Simulation summary

r²SCAN+rVV10 gives In4Se (I4/m, no. 87) a charge-current spin polarization Pj (majority spin positive) of 0.00 %, an rms electron velocity at the Fermi level of 9.90 10⁵ m/s, a smallest unscreened plasma frequency for any polarisation direction of 5.74 eV, a resistivity–mean free path product of 13.4 10⁻¹⁶ Ω m², a best-axis resistivity scaling figure of merit ρ0 × λ of 10.7 10⁻¹⁶ Ω m² and a ρ0λ along the worst transport axis of 15.3 10⁻¹⁶ Ω m².
r²SCAN+rVV10 predicts that CuCd2GaTe4 (I-42m, no. 121) has a highest principal lattice thermal conductivity (LTC) at room temperature from an r2SCAN phonon BTE calculation of 4.54 W/mK.
r2SCAN predicts that Sm3(BO3)S3 (P-1) has an E_form of -2.88 eV per atom.
r2SCAN gives CaCdO2 (R-3m, no. 166) a highest principal lattice thermal conductivity (LTC) at room temperature from an r2SCAN phonon BTE calculation of 9.59 W/mK and a r2SCAN isotope effect P = (κ_pure − κ_nat)/κ_nat on the lattice thermal conductivity at room temperature of 1.84 %.
r2SCAN predicts that Mg3MoN4 (Pmn21, no. 31) has a highest principal lattice thermal conductivity (LTC) at room temperature from an r2SCAN phonon BTE calculation of 43.18 W/mK.
r²SCAN+rVV10 gives the La5N4Cl (31-2) surface (C2/m, no. 12) a vacuum work function of 1.85 eV.
Boltzmann equation in r²SCAN+rVV10 gives Cs2Sn2O3 (Pnma) a relative coherence contribution to the lattice thermal conductivity at room temperature (BTE, r2SCAN) of 12.88 % and a mean relative phonon linewidth at room temperature (BTE, r2SCAN) of 4.02 %.
full matrix elements in PBEsol, on HSE06's bands predicts that Cu2InAlS4 (I-4, no. 82) has a mobility of holes computed using the full matrix elements of 25 cm²/(V s).
derived from displacements and Berry phases for the dielectric response (r²SCAN) predicts that K2V3O8 (P4bm) has a mean wavenumber of the polar vibrational modes of 66 cm-1.
Boltzmann equation in r²SCAN+rVV10 gives Hf4PdC3 (R-3m, no. 166) a relative coherence contribution to the lattice thermal conductivity at room temperature (BTE, r2SCAN) of 2.34 % and a mean relative phonon linewidth at room temperature (BTE, r2SCAN) of 2.03 %.
r2SCAN predicts that IrSi2 (Fm-3m, no. 225) has an E_form of -0.53 eV per atom.
the bands' velocities (r²SCAN, with PBEsol's spin-orbit correction) predicts that NaPtGe2As (I4mm, no. 107) (spin-orbit: if heavy) has an unscreened free-carrier plasma energy (r2SCAN meta-GGA, any SOC correction included) of 3.77 eV.
the bands' velocities (r²SCAN, with PBEsol's spin-orbit correction) gives Ti2WGe2 (P4/mbm, no. 127) (spin-orbit: if heavy) a Drude plasma frequency calculated with r2SCAN of 2.00 eV.
HSE06 predicts that KN5 (Cmcm, no. 63) has a computed energy gap of 7.01 eV.
r2SCAN gives SrGeO4H2 (I-42d, no. 122) an E_form of -1.97 eV per atom.
r2SCAN predicts that ZnZrNb2O8 (C2/c, no. 15) has an E_form of -2.92 eV per atom.
As measured, Na2ZnSi2O6 (Fdd2) has a volume of 12.87 Å³/atom (diffraction). HSE06 predicts that Na2ZnSi2O6 (Fdd2, no. 43) has a cell volume per atom of 13.0 Å3/atom.
the Boltzmann equation for a metal (on r²SCAN's electron-phonon coupling, with PBEsol's spin-orbit correction) gives BaMg2Pb2 (P4/nmm, no. 129) (spin-orbit: if heavy) a phonon contribution to the electrical resistivity at room temperature at the r2SCAN level, with any spin-orbit coupling (SOC) correction included of 41.09 μΩ-cm, a ρph(300 K) along the best-conducting direction (r2SCAN, SOC-corrected where applicable) of 27.96 μΩ-cm, a r2SCAN electrical resistivity anisotropy ratio (max/min, including any SOC correction) of 24.03, an electron mean free path λ at room temperature (r2SCAN, with any SOC correction) of 8.8 nm, an electron transport relaxation time τtr at room temperature (Drude model, r2SCAN, incl. any SOC correction) of 10.1 fs and a 300 K resistivity of 8-nm-wide square nanowires from r2SCAN, corrected for spin-orbit interaction where applicable of 62.1 μΩ-cm.
r2SCAN predicts that the CuNi2O4 (100) surface (Fd-3m, no. 227) has a surface energy of 0.99 J/m².
r2SCAN gives Mg3Ta2O8 (I41/a, no. 88) (remark: without LO-TO splitting) a top zone-centre optical mode of 891 cm-1.
r2SCAN gives CsMnH3 (R-3m) a cell volume per atom of 15.7 Å3/atom.
HSE06 with spin-orbit coupling predicts that PbBiO2Br (I4mm, no. 107) has a SOC-included electronic gap at the HSE06 level of 2.33 eV.
r2SCAN gives Hf2GaSi (P21/m, no. 11) a shear modulus G of 91 GPa and a tensile modulus of 225 GPa.
PBEsol predicts that Hf4PdCu (Cmmm) has a cell volume per atom of 18.5 Å3/atom.
HSE06 predicts that AgZn2AlSe4 (I-4) has a net magnetic moment μ of 0.00 μB/atom.
r²SCAN+rVV10 predicts that RbMo3S3 (P63/m) has a cell volume per atom of 21.8 Å3/atom.
phonons at Γ and the response to a field (r²SCAN) predicts that CuHg2AlS4 (I-4, no. 82) has an εs (AMSET input) of 16.4 and an effective polar-mode energy Epo of 20 meV.
r2SCAN gives Fe6BC (Pmc21, no. 26) a net magnetic moment μ of 1.77 μB/atom.
r2SCAN gives Al2HfO5 (Cmcm, no. 63) a cell volume per atom of 11.0 Å3/atom.
Measurements on MnO (Fm-3m) find an ordered moment of 4.7 μB (rock-salt, for Mn). r²SCAN+rVV10 gives rock-salt MnO (Fm-3m) a maximum local magnetic moment of 4.16 μB, a saturation magnetic polarisation Js of 0.00 T and an energy gain of the FM state over the most stable alternative spin configuration of -123 meV per magnetic atom.
r2SCAN gives YSi2 (Cmmm, no. 65) a photon-energy span of the hyperbolic band of 0.00 eV, a chroma of 4, a CIE 1976 lightness (L*) of 82, a red–green coordinate a* of 1, a CIELAB b* of 4 and a smallest eigenvalue of the plasma frequency tensor of 2.81 eV.
TASK gives Ag2B2Te3Se (C2, no. 5) a computed TASK lowest direct band gap minus fundamental band gap of 0.00 eV.